Q: What does r²SCAN give for CsNaNpS3 [Cmcm]?
A: The ΔEf is -1.63 eV atom⁻¹.

Q: What does r²SCAN give for CaLu4Si3 [P-6c2]?
A: The ΔEf is -0.69 eV atom⁻¹.

Q: What does GGA-PBE give for Ni2NbAl [Fm-3m]?
A: The mass per unit volume is 7.32 g/cm^3, the energy above the lowest-energy combination of other phases is 3 meV/atom, the cohesive energy is 5.43 eV atom⁻¹ and the electronic DOS g(EF) is 0.60 per eV per atom.

Task: estimate the r2SCAN+rVV10 result for Ga2CrAsTe3 [P3m1].
Answer: ΔEf -0.42 eV atom⁻¹

Task: estimate the r²SCAN result for full-Heusler YPd2Sn.
Answer: bulk modulus 118 GPa

Task: estimate the r²SCAN result for Pd3Se2S4 [P2_1/c].
Answer: total magnetic moment per atom 0.00 μB/atom

Q: What does r²SCAN give for Cs2CdPdF6 [Fm-3m]?
A: The mass per unit volume is 5.71 g/cm^3, the energy above the lowest-energy combination of other phases is 17 meV/atom and the cohesive energy is 3.60 eV atom⁻¹.

Task: estimate the r²SCAN result for ThCo3Zn2 [P6/mmm].
Answer: mass per unit volume 9.70 g/cm^3, energy above the lowest-energy combination of other phases 60 meV/atom, cohesive energy 3.96 eV atom⁻¹ and electronic DOS g(EF) 0.55 per eV per atom

Q: What does r²SCAN give for Fe3Co4Al [R-3m]?
A: The calculated band-gap energy is 0.00 eV.

Q: What does r2SCAN+rVV10 give for CsMn2SbS [I4mm]?
A: The largest local moment is 3.96 Bohr magnetons, the saturation magnetization is 0.00 T and the energy of the lowest non-ferromagnetic order relative to the ferromagnetic state is -402 meV per magnetic atom.

Q: What does r²SCAN give for Sr2TaMoO6 [P2_1/m]?
A: The mass per unit volume is 7.01 g/cm^3 and the cohesive energy is 6.39 eV atom⁻¹.

Q: What does rev-vdW-DF2 give for ScMoBe4 [P-6m2]?
A: The total magnetic moment per atom is 0.00 μB/atom.

Task: estimate the r²SCAN result for Pb2Y2O7 [Fd-3m].
Answer: mass per unit volume 7.71 g/cm^3, energy above the lowest-energy combination of other phases -35 meV/atom and cohesive energy 5.39 eV atom⁻¹

Q: What does GGA-PBE give for KClO3 [P213]?
A: The average volume per atom is 19.9 Å3/atom.
In the lab, KClO3 (P21/m) shows a volume of 17.05 Å³/atom (diffraction).

Q: What does r²SCAN give for CuRh2O4 [I41/amd]?
A: The mass per unit volume is 7.27 g/cm^3, the energy above the lowest-energy combination of other phases is 15 meV/atom, the cohesive energy is 4.59 eV atom⁻¹ and the electronic DOS g(EF) is 0.33 per eV per atom.

Task: estimate the r²SCAN result for KLi2LaAs2 [P-3m1].
Answer: ΔEf -1.10 eV atom⁻¹